Computed values

r2SCAN-L predicts that Al<sub>5</sub>PtZn in P4/mmm has a density of states within about 0.2 eV of the Fermi energy of 0.390 states/eV per atom.
MVS gives BaHf<sub>4</sub>O<sub>12</sub>Sr<sub>3</sub> in P4/mmm an average electron effective mass of 0.49 m0.
DFT-LDA predicts that GeRb<sub>2</sub>Se<sub>4</sub>Zn in I-42m (under biaxial strain of -2% in the (100) plane) has a volume per atom of 25.2 Å3/atom.
PET-MAD-S 1.6 (machine-learned potential) gives CuZn<sub>3</sub> in P6<sub>3</sub>/mmc a volume per atom of 13.0 Å3/atom.
r2SCAN+D4 predicts that Cs2SrCdCl6 in Fm-3m (+1.6% biaxial strain in the (110) plane, other dimensions held) has a total energy per atom referenced to zero strain of 3.284 meV per atom and a ⟨σ<sub>∥</sub>⟩ (tension positive) of 0.981 GPa.
GGA-PBEsol predicts that AlB<sub>2</sub>InN<sub>4</sub> in Pm has a m<sub>h</sub>* (harmonic average over directions) of 0.667 m0, a shear modulus (VRH average) of 125.8 GPa, a Young's modulus (Voigt–Reuss–Hill average) of 320.5 GPa, a polycrystalline Poisson's ratio ν (Hill average) of 0.275 and an isotropic aggregate V<sub>P</sub> of 8.928 km/s.
GGA-PBEsol predicts that Al<sub>2</sub>Hf in P6/mmm has a volume per atom of 17.3 Å3/atom.
r2SCAN+D3(BJ) predicts that α-diarsenic tritelluride in C2/m has a lowest ω<sub>opt</sub>(Γ) (< 0 if imaginary) of 38.23 cm^-1.
r2SCAN+rVV10 gives SrPb2O2I2 in C2/m (+3% biaxial strain in the (001) plane, other dimensions held) an average distance from each atom to its closest neighbor of 2.561 Å, a d<sub>min</sub>(I–first shell) of 3.260 Å and a first-shell I bond distance (max.) of 3.260 Å.
GGA-PBEsol gives BrCaI<sub>2</sub>K in P1 a lowest ω<sub>opt</sub>(Γ) (< 0 if imaginary) of 28.71 cm^-1, a relative permittivity ε<sub>r</sub> (electronic contribution, averaged over directions) of 3.148 and a static refractive index n(0) averaged over directions of 1.774.
MACE-MPA-0 (machine-learned potential) gives YV2Al4 in I4/mmm a shear modulus (VRH average) of 69.08 GPa, a Young's modulus (Voigt–Reuss–Hill average) of 169.5 GPa, an elastic modulus C<sub>11</sub> of 178.7 GPa, an elastic modulus C<sub>12</sub> of 87.97 GPa, an elastic modulus C<sub>13</sub> of 47.67 GPa and an elastic modulus C<sub>33</sub> of 208.1 GPa.
PET-MAD-S 1.6 (machine-learned potential) predicts that CdPb<sub>2</sub>S<sub>5</sub>Sn<sub>2</sub> in R-3m (under biaxial strain of -0.75% in the (0001) plane) has a lowest ω<sub>opt</sub>(Γ) (< 0 if imaginary) of 33.08 cm^-1.
r2SCAN+rVV10 predicts that MoS<sub>6</sub>TaTi in P3m1 has an enthalpy of formation of -1.25 eV atom⁻¹.
HSE gives SeTeZn<sub>2</sub> in R3m a theoretical minimum vertical band gap of 1.401 eV. In experiments on ZnSe0.5Te0.5 (alloy, F-43m), the band gap is 2.12 eV.
DFT-LDA predicts that CCu<sub>2</sub>LaRu<sub>2</sub> in P4/mmm (remark: doubtful: it includes the strain energy of another functional's geometry) has an enthalpy of formation of -0.04 eV atom⁻¹.
PET-OMat-S (machine-learned potential) gives Ni5AuSn6 in R-3 a lowest ω<sub>opt</sub>(Γ) (< 0 if imaginary) of 67.83 cm^-1.
r²SCAN gives AsNOTh<sub>2</sub> in P3m1 (under biaxial strain of +0.5% in the (0001) plane) a total energy per atom referenced to zero strain of 0.749 meV per atom and a ⟨σ<sub>∥</sub>⟩ (tension positive) of 1.182 GPa.
HSE06+D3 gives S<sub>2</sub>Sb<sub>2</sub>Se in R-3m (under biaxial strain of -1.5% in the (0001) plane) a theoretical minimum vertical band gap of 1.031 eV and a ⟨σ<sub>∥</sub>⟩ (tension positive) of -1.755 GPa. As measured, S2Sb2Se (alloy, Pnma) has a band gap of 1.42 eV (film, optical transmission).
DFT-LDA predicts that ZrS<sub>3</sub> (zirconium trisulphide) in P2<sub>1</sub>/m has a volume per atom of 19.5 Å3/atom.
r²SCAN predicts that S<sub>4</sub>SrW in I4<sub>1</sub>/a has an average electron effective mass of 0.91 m0.
MS1 gives BiInNa<sub>2</sub>Se<sub>4</sub> in P2/m a theoretical minimum vertical band gap of 1.574 eV.
r2SCAN+D3(BJ) gives F<sub>6</sub>NO<sub>2</sub>Pt in Cmmm (P = 4.5 GPa) a volume per atom of 11.2 Å3/atom.
rSCAN predicts that GeHgRb<sub>2</sub>Se<sub>4</sub> in I-42m has an enthalpy of formation of -0.83 eV atom⁻¹.
N12-SX predicts that akimotoite (magnesium metasilicate) (ε = +4.5% along [0001], all other strain components zero) has a theoretical energy band gap of 8.08 eV. Measurements on unstrained MgSiO3 (enstatite, Pbca) find a band gap of 8.8 eV (300 K, normal-incidence specular reflectance).
SCAN predicts that Pb2CdSnSe4 in R3m (+0.8% uniaxial strain along [0001]) has a theoretical minimum vertical band gap of 0.527 eV.
vdW-DF-cx predicts that AsNaTe<sub>2</sub> in R-3m has an enthalpy of formation of -0.38 eV atom⁻¹.
GGA-PBEsol predicts that Nb<sub>2</sub>O<sub>5</sub> (diniobium pentoxide) in C2/m (ε_[100] = -0.8%, uniaxial) has a lowest ω<sub>opt</sub>(Γ) (< 0 if imaginary) of 90.63 cm^-1, a relative permittivity ε<sub>r</sub> (electronic contribution, averaged over directions) of 4.279 and a static refractive index n(0) averaged over directions of 2.068. As measured, unstrained Nb2O5 (B, C2/c) has a refractive index of 2.64 (at 632.8 nm).
WC predicts that CuTl2PS2 in I-4m2 has a lowest ω<sub>opt</sub>(Γ) (< 0 if imaginary) of 29.20 cm^-1.
MS0 gives MoCo2 in Fd-3m a net spin moment of 1.17 Bohr magnetons per atom.
r²SCAN predicts that NaBr (sodium bromide) in P4<sub>2</sub>/mnm has a static k value of 3.7. Measurements on NaBr (Fm-3m) find a static permittivity of 6.4 (table mostly at 300 K).
AM05 gives Li<sub>2</sub>Si in R-3m a density of states within about 0.2 eV of the Fermi energy of 0.176 states/eV per atom.
GGA-PBEsol gives AlB<sub>2</sub>N<sub>3</sub> in P6<sub>3</sub>mc a theoretical energy band gap of 3.62 eV.